compound; space group; case; method; remark; result; measured
B11 ZrAg; -; -1.5% equibiaxial strain in (100); EAM (force field); -; atomic volume 20 Å³ per atom; unstrained ZrAg (P4/nmm): volume = 19.85 Å³/atom (diffraction)
tetragonal W5Co2MnNi2; P4/mmm; -; MACE-MPA-0 (machine-learned potential); -; lowest optical-branch frequency at the BZ center (negative for an imaginary mode) 55.16 cm-1; -
NbN; I41md; -; GGA-PBEsol; -; K0 339 GPa; NbN (hexagonal epsilon-NbN, P63/mmc): bulk modulus = 373.3 GPa (ceramic, 300 K, ultrasonic interferometry)
tetragonal LuTaO4; P-4m2; -; LDA (VWN); -; hole conductivity effective mass (directional harmonic mean) 1.378 m_0; -
rhombohedral NiCu5Al2; R-3m; -3% (11-20) biaxial strain, out-of-plane dimension fixed; GGA-PBEsol; -; "mean nearest-neighbour (NN) spacing 2.396 angstrom; minimum first-shell distance around Ni 2.415 angstrom; largest Ni–ligand distance in the first coordination shell 2.463 angstrom"; -
trigonal TaCrMoC3; P3m1; +2% equibiaxial strain in (0001); GGA-PBE; -; "average DOS within approximately ±0.2 eV of the Fermi level 0.446 states/eV per atom; spin polarisation near the Fermi level -6.53 %; largest local magnetic moment (spin contribution) 1.615 Bohr magnetons; strain-induced change in total energy 12.38 meV per atom; average in-plane stress (tensile positive) 9.390 GPa"; -
PbZnO2; P4/nmm; -; PBE0; -; calculated band gap Eg 2.4 eV; -
TiS2; -; 2D form; revPBE; -; average two-dimensional elastic modulus E2D 71.36 N/m; -
tetragonal MoVN2; P4/mmm; at 2.5 GPa; PET-OMat-S (machine-learned potential); -; atomic volume 9 Å³ per atom; -
AgAl; P-6m2; -2% biaxial strain in the (0001) plane; GGA-PBEsol; -; "average DOS within approximately ±0.2 eV of the Fermi level 0.238 states/eV per atom; Fermi velocity averaged over the Fermi surface 9.823 10⁵ m/s; average in-plane stress (tensile positive) -3.285 GPa"; -
Ga2AlAs3; Imm2; -1.6% uniaxial strain along [010]; PET-OMat-S (machine-learned potential); -; atomic volume 24 Å³ per atom; -
B2 PtAl; -; -; GGA-PBEsol; -; "average DOS within approximately ±0.2 eV of the Fermi level 0.329 states/eV per atom; Fermi velocity averaged over the Fermi surface 10.15 10⁵ m/s"; -
Sr3HfZr2O9; P4/mmm; on the lattice of Sr3HfTi2O9; revTPSS; -; calculated band gap Eg 3.7 eV; -
cubic Ba4Se3S; Pm-3m; -; GGA-PBE; -; formation energy per atom -2.1 eV/atom; -
tetragonal BaSrZr2O6; P4/mmm; -; GGA-PBE; -; electron band mass 0.49 m_0; -
cubic CsGeCl3; Pm-3m; -; RPBE; -; K0 22 GPa; -
cubic Sr3AsSb; Pm-3m; at 0.5 GPa; revTPSS; -; atomic volume 39 Å³ per atom; -
monoclinic SnGe3Se4; Pm; +2% axial strain along [100] at fixed cross-section; r²SCAN; -; calculated band gap Eg 1.0 eV; -
tetragonal HfTiO4; I-4m2; at 12 GPa; GW (G0W0 from PBE); -; calculated Eg^dir 4.422 eV; -
rhombohedral LaYCr2O6; R3; at 2.5 GPa; GGA-PBE; -; atomic volume 11 Å³ per atom; -
TiAsCl; P3m1; -; PBE+D3(BJ); -; "cell parameter a 3.457 angstrom; unit-cell edge length c 5.896 angstrom; density 4.306 g/cc; mean nearest-neighbour (NN) spacing 2.501 angstrom; minimum first-shell distance around Cl 2.553 angstrom; largest Cl–ligand distance in the first coordination shell 2.553 angstrom"; -
orthorhombic PbSiGe2; Pmm2; at the lattice parameters of SnSiGe2; GGA-PBEsol; doubtful; average DOS within approximately ±0.2 eV of the Fermi level 0.089 states/eV per atom; -
hexagonal MoRh9; P-6m2; -; r²SCAN; -; formation energy per atom 0.0 eV/atom; -
rhombohedral SnSb2Se2Te2; R-3m; -1.6% equibiaxial strain in (0001); LDA; -; atomic volume 27 Å³ per atom; -
cubic BeTe; F-43m; -; GGA-PBE; doubtful; K0 138 GPa; bulk modulus = 66.8 GPa
Ta2NbN3; Pmc21; +1.5% biaxial strain in the (100) plane; GGA-PBE; -; "cell parameter a 2.904 angstrom; b lattice parameter 9.198 angstrom; unit-cell edge length c 5.314 angstrom; density 11.63 g/cc; mean nearest-neighbour (NN) spacing 2.105 angstrom; minimum first-shell distance around N 2.054 angstrom"; -
MgBi2SnO6; Cm; -; GGA-PBE; -; formation energy per atom -1.6 eV/atom; -
tetragonal Ba3Ru2O7; I4/mmm; [001] axis strained uniaxially by -2%; GGA-PBEsol; -; mean strain normal to the load axis 1.081 %; -
ilmenite-type ZnSnO3; R-3; +1% biaxial strain in the (10-10) plane; SevenNet-l3i5+D3(BJ) (machine-learned potential); -; "strain-induced change in total energy 1.526 meV per atom; average in-plane stress (tensile positive) 2.042 GPa"; -
trigonal Ga4Al2N5P; P3m1; -; LAK; -; average DOS within approximately ±0.4 eV of the Fermi level 0.034 states/eV per atom; -
GeCSi2O8; P3; at 15 GPa; GGA-PBE; -; relative change in volume ΔV/V0 -14.78 %; -
orthorhombic CsGaSeTe; Pmm2; -; GGA-PBEsol; -; calculated band gap Eg 0.0 eV; -